We ran HSE06@PBE on the (110) face of zincblende aluminum monophosphide (9.7 Å thick film) and found that its calculated bandgap energy is 1.74 eV. Experimentally, bulk AlP (F-43m) has a band gap of 2.5 eV (0 K).
We ran DFT (PBE) on a neutral Ti vacancy in a sheet of Zr2TiSe6 (36-atom cell) (remark: doubtful: the moment doesn't fit the electron count, so bands are partly filled on this k-mesh) and found that its net spin magnetization integrated over the cell is 1.5 Bohr magnetons and its maximum local spin moment is 0.143 Bohr magnetons.
We ran r2SCAN meta-GGA on a neutral vacant P site (Va_P) (next to 4 Ga) in InGa2P3 [No. 156] (24-atom host supercell) and found that its average outward movement of the atoms coordinating the defect site is -0.091 Å and its maximum atomic displacement in the host lattice is 0.417 Å.
We ran HSE06 hybrid DFT on the (010) face of Li2CoTiO4 [No. 12] (7.4 Å thick film) and found that its net magnetization is 0.38 Bohr magnetons per atom.
When HfSeTe [No. 156] is calculated with r2SCAN meta-GGA, the density of states N(E) averaged over approximately EF ± 0.4 eV is 0.163 states/eV per atom.
When the (110) face of ordered MnGa0.5Al0.5 [No. 47] (6.5 Å thick film) is calculated with r2SCAN meta-GGA (remark: doubtful: it includes the strain energy of another functional's geometry), the γ_surf is 1.40 J m-2.
We ran DFT (PBEsol) on a substitutional F impurity at the C site (F_C) (next to 2 Hf and 4 Ti) in ordered Hf0.5Ti0.5C [No. 123] (1 in every 16 substituted) and found that its density of states N(E) averaged over approximately EF ± 0.4 eV is 0.231 states/eV per atom.
We ran PBE+D3(BJ) on In3Al2GaS2Se4 [No. 8] and found that its formation energy is -0.58 eV/atom.
We ran DFT (PBE) on a neutral vacant Mg site (Va_Mg) in MgMnS2 [No. 6] (32-atom host supercell) and found that its average outward movement of the atoms coordinating the defect site is 0.105 Å and its maximum atomic displacement in the host lattice is 1.051 Å.
When silicon(IV) selenide [No. 152] is calculated with GW (G₀W₀@PBE), the calculated bandgap energy is 2.36 eV. In experiments on SiSe2 (phase not stated), the band gap is 2.4 eV.
We ran r2SCAN+rVV10 on Zn substituting for Al in ScGaAlInO6 [R3] (1 in 4) and found that its calculated maximum bandgap in the neighbourhood of the Fermi energy is 3.457 eV and its calculated HOMO-LUMO energy gap ΔEHL is 0.000 eV.
When spinel CoCr2O4 [Fd-3m] is calculated with DFT-LDA, the calculated HOMO-LUMO energy gap ΔEHL is 0.151 eV.
We ran r2SCAN meta-GGA on a neutral vacant Zn site (Va_Zn) (site 1 of 2) in ordered Mg0.5Zn0.5Te [No. 160] (32-atom cell, chemical potentials of the pure elements) and found that its E_f is 2.89 eV.
When Ni3Sn2Bi2 [C2/m] is calculated with r2SCAN meta-GGA, the density of states N(E) averaged over approximately EF ± 0.2 eV is 0.432 states/eV per atom.
We ran DFT (PBEsol) on Sc3CoC4 [Immm] and found that its unit-cell edge length a is 3.402 Å, its b-axis length is 4.285 Å, its unit-cell parameter c is 11.82 Å, its density is 4.661 g/cc, its average nearest-neighbor distance is 1.860 Å and its smallest interatomic separation is 1.452 Å. Experiment gives it a = 3.397, b = 4.374, c = 11.997 Å (orthorhombic high-temperature phase, 300 K, synchrotron powder XRD, on the paper's own axes).
When the (100) face of YZnAsO [No. 129] (7.9 Å thick film) is calculated with DFT-LDA, the E_vac − E_CBM is 2.55 eV.
We ran SCAN on SnSi2CGe2 [Cm] (remark: doubtful: it includes the strain energy of another functional's geometry) and found that its formation energy is 0.37 eV/atom.
We ran DFT-LDA on AuSn2 [I4/mmm] and found that its density of states N(E) averaged over approximately EF ± 0.2 eV is 0.337 states/eV per atom.
We ran DFT (PBEsol) on the (110) face of NiCuZn2 [No. 47] (4.2 Å thick film) and found that its work function Φ is 4.67 eV.
We ran rVV10 on neutral Li in an interstitial position (Li_i) in orthorhombic stannous sulfide [No. 62] (supercell of 32 atoms, under sulfur-rich conditions) and found that its E_f is -0.31 eV.
We ran DFT (PBEsol) on Al6P2As3Sb [No. 8] (remark: doubtful: it includes the strain energy of another functional's geometry) and found that its formation energy is -0.40 eV/atom.
When a substitutional Sb impurity at the Pb site (Sb_Pb) in B1 lead monotelluride (1 in every 16 substituted) is calculated with DFT (PBEsol), the unit-cell edge length a is 6.432 Å, the mean dopant–neighbour distance over the 6 closest atoms is 3.124 Å and the relative change in volume per atom is -0.624 %.
We ran DFT-LDA on a substitutional Ca impurity at the Y site (Ca_Y) in α-yttrium dicarbide (1 in every 8 substituted) and found that its density of states N(E) averaged over approximately EF ± 0.4 eV is 0.245 states/eV per atom.
When neutral Zr on the Ti site (Zr_Ti) in Pb3ZrTi2O9 [No. 35] (30-atom host supercell) is calculated with DFT (PBEsol), the calculated maximum bandgap in the neighbourhood of the Fermi energy is 2.284 eV and the calculated HOMO-LUMO energy gap ΔEHL is 2.284 eV.